* FePt [R-3m], (11-20) surface, 9.4 Å film: revPBE DOS near E_F (about ±0.2 eV) 0.870 states/eV per atom, spin polarization near the Fermi level -53.20 %, highest spin moment of any atom 3.065 μ_B
* beta-MoSi2(0001) slab [P6222], 8.8 Å film: PBEsol E_vac − E_F 4.3 eV [experimental value: MoSi2 (I4/mmm): work function = 4.73 eV]
* CdI2-type HfS2: PBEsol hole conductivity effective mass (directional harmonic mean) 0.781 m_0
* LaCuOSe [P4/nmm]: PBEsol volume 17 Å3/atom [experimental value: volume = 18.19 Å³/atom (diffraction)]
* tantalum niobium nitride TaNbN2 [C2]: PBE ΔH_f -1.2 eV/atom
* MnCdPI(11-20) slab [P3m1], 3.9 Å film: PBE average nearest-neighbor distance 2.582 Å, slab thickness d between the centres of the outermost atoms 3.045 Å, shortest interatomic distance d_min 2.449 Å
* Si3C [P-4m2], under +1.2% of biaxial strain in the (001) plane: GFN1-xTB (tight binding) DOS near E_F (about ±0.4 eV) 0.192 states/eV per atom
* Ga3Al2AsSb4 [Imm2]: PBEsol shear modulus (VRH average) 31.79 GPa, Young's modulus (Voigt–Reuss–Hill average) 80.04 GPa, Poisson's ratio ν_H in the Hill approximation 0.259, hardness (Vickers, empirical estimate) 4.800 GPa, longitudinal wave velocity of the polycrystalline aggregate 4.431 km/s
* δ1-MoN(11-20) slab, 8.5 Å film: PBEsol E_vac − E_F 4.4 eV [experimental value: MoN (phase not stated): work function = 5.33 eV (capacitor top electrode material)]
* hafnium zirconium oxide HfZrO4 [P21]: MACE-MPA-0 (machine-learned potential) volume 12 Å3/atom
* δ-GaSe [P63mc], sheet, 2 layers: GLLB-SC calculated energy band gap 2.6 eV [experimental value: GaSe (P63mc): band gap = 2.3 eV (film, 3 layers, 77 K, scanning tunnelling spectroscopy)]
* NaLiNb2O6 [R3]: PBE cell parameter a 5.393 Å, cell parameter along the c axis 14.00 Å, density ρ 4.402 g/cc, average nearest-neighbor distance 1.960 Å, average distance between Nb and its 3 nearest neighbours 1.886 Å